Computed values

crystal  symmetry  system  theory  remark  result  experiment
CdMgSTe  R3m  +2% biaxial strain in the (10-10) plane  HSE06@PBE  -  calculated smallest direct gap 1.216 eV  -
Sc2InAlO6  R3  R3 order with 46% unlike pairs  DFT (PBE)  -  volume 11 Å³/atom  -
BaB6  Pm-3m  +3% biaxial strain in the (111) plane  DFT (PBEsol)  -  lowest optical phonon at the zone centre (negative if imaginary) 154.7 cm⁻¹  -
InGaAl2N4  I-4  at 10 GPa  DFT (PBEsol)  -  lattice constant a 4.490 Å; lattice constant c 8.898 Å; density 5.453 g/cm³; mean distance to the nearest neighbour 1.902 Å; shortest distance from In to its first shell of neighbours 2.100 Å; longest distance from In to its first shell of neighbours 2.100 Å  -
greenockite (CdS)  -  -  rSCAN  -  hole mass (harmonic mean over directions) 0.414 m_e  hole mass = 0.8 m_e (wurtzite)
IrPt3Si4  I4mm  -  MACE-MPA-0 (machine-learned potential)  -  shear modulus (Hill average) 68.33 GPa; Young's modulus (Hill average) 183.6 GPa; elastic constant C11 286.5 GPa; elastic constant C12 131.1 GPa; elastic constant C13 139.7 GPa; elastic constant C33 387.7 GPa  -
Ir2PtPdSi4  Pm  on the lattice of Ir2PtCoSi4  DFT (LDA)  -  density of states within about 0.2 eV of the Fermi level 0.220 states/eV per atom  -
hcp Ag  P6_3/mmc  -  DFT (PBE)  -  elastic Debye temperature 219.6 K  Ag (fcc, Fm-3m): Debye temperature = 225 K
AgBiAsI  R3m  -  PBE+D3(BJ)  doubtful  elastic constant C44 7.13 GPa; Poisson's ratio (Hill average) 0.392; longitudinal speed of sound in a polycrystal 2.768 km/s; transverse speed of sound in a polycrystal 1.165 km/s; elastic Debye temperature 129.9 K  -
Nb4FeS8  F-43m  -  DFT (r2SCAN)  doubtful: it includes the strain energy of another functional's geometry  formation energy -1.1 eV/atom  -
Fe5CoSe6  P-3m1  -  DFT (PBE)  -  magnetic moment 1.1 μB/atom  -
Sr2ZrSnO6  I4/m  -2.4% biaxial strain in the (100) plane  HSE06@PBE  -  calculated smallest direct gap 6.326 eV  -
MoReS2Te2  Imm2  +3% biaxial strain in the (001) plane  DFT (PBE)  -  density of states within about 0.4 eV of the Fermi level 0.412 states/eV per atom; energy relative to the unstrained cell 7.346 meV/atom; mean in-plane stress, positive in tension 1.459 GPa  -
MoSSe  Cm  +1.5% biaxial strain in the (100) plane  SevenNet-l3i5+D3(BJ) (machine-learned potential)  -  energy relative to the unstrained cell 5.691 meV/atom; mean in-plane stress, positive in tension 3.167 GPa  -
ZnIn6SiN8  Pm  -  GFN1-xTB (tight binding)  -  lowest optical phonon at the zone centre (negative if imaginary) 46.45 cm⁻¹  -
MgHfSi2O7  C2  +3% uniaxial strain along [010]  DFT (PBE)  -  electron effective mass 0.66 m_e  -
rock-salt CaTe  Fm-3m  -  DFT (r2SCAN)  -  volume 32 Å³/atom  volume = 31.93 Å³/atom (diffraction)
Al2TeI2  -  sheet  revPBE  -  density of states within about 0.2 eV of the Fermi level 0.323 states/eV per atom  -
SnSi3Ge4  Amm2  -1% biaxial strain in the (001) plane  DFT (PBE)  -  lattice constant a 4.020 Å; lattice constant b 8.057 Å; lattice constant c 11.59 Å; density 4.367 g/cm³; mean distance to the nearest neighbour 2.441 Å; shortest distance from Ge to its first shell of neighbours 2.390 Å  -
LiNbMoO6  R3  -  DFT (PBE)  -  elastic constant C33 170.1 GPa; elastic constant C44 11.97 GPa; Poisson's ratio (Hill average) 0.332; longitudinal speed of sound in a polycrystal 4.595 km/s; transverse speed of sound in a polycrystal 2.303 km/s; elastic Debye temperature 333.6 K  -
In2Ga2SSe3  P3m1  -2% biaxial strain in the (0001) plane  PET-MAD-S 1.6+D3(BJ) (machine-learned potential)  -  lowest optical phonon at the zone centre (negative if imaginary) 16.40 cm⁻¹  -
Li2Nb4O11  C2/m  at 12 GPa  PBE+D3(BJ)  doubtful  hole mass (harmonic mean over directions) 3.661 m_e  -
Al7As4Sb3  R3m  -  optB88-vdW  -  electron effective mass 0.09 m_e  -
Nb2Si3C5  R3m  at 4 GPa  DFT (PBEsol)  -  lattice constant a 3.144 Å; lattice constant c 40.36 Å; density 4.759 g/cm³; mean distance to the nearest neighbour 1.935 Å; shortest distance from Si to its first shell of neighbours 1.884 Å; longest distance from Si to its first shell of neighbours 1.913 Å  -
InBNAs  P3m1  -  PW91  -  density of states within about 0.2 eV of the Fermi level 0.267 states/eV per atom  -
cubic Ag2O  Pn-3m  -1% biaxial strain in the (001) plane  PET-OMat-S (machine-learned potential)  -  volume 19 Å³/atom  unstrained Ag2O (Pn-3m): volume = 17.98 Å³/atom (diffraction)
ZrTiAs2  P3m1  P3m1 order with 32% unlike pairs  DFT (PBE)  doubtful: it includes the strain energy of another functional's geometry  energy relative to the P-6m2 order with 27% unlike pairs 1.206 meV/atom  -
CdZnSeTe  R3m  -2.4% biaxial strain in the (10-10) plane  DFT (PBE)  without LO-TO splitting  highest zone-center phonon 207 cm-1  -
clinoenstatite (MgSiO3)  P21/c  +1.2% uniaxial strain along [100]  DFT (PBEsol)  -  lattice constant a 9.508 Å; lattice constant b 8.790 Å; lattice constant c 5.165 Å; density 3.179 g/cm³; mean distance to the nearest neighbour 1.701 Å; shortest distance from O to its first shell of neighbours 1.598 Å  MgSiO3 (P21/c): a = 9.604, b = 8.81, c = 5.175 Å (293 K, powder X-ray diffraction, on the paper's own axes); unstrained MgSiO3 (clinoenstatite, P21/c): density = 3.19 g/cm³ (theoretical density)
Co3Al2GeO8  Imm2  -  DFT (PBEsol)  doubtful  density of states within about 0.4 eV of the Fermi level 0.428 states/eV per atom; spin polarisation near the Fermi level -4.75 %  -
wurtzite BAs  P6_3mc  +1% biaxial strain in the (0001) plane  GW (G0W0 from PBE)  -  calculated band gap 1.7 eV  unstrained BAs (cubic (zinc blende), F-43m): band gap = 1.82 eV (single crystal, 300 K, UV-visible absorption)
Ge7Si  Cmm2  +1% biaxial strain in the (001) plane  DFT (PBE)  -  calculated band gap 0.0 eV  -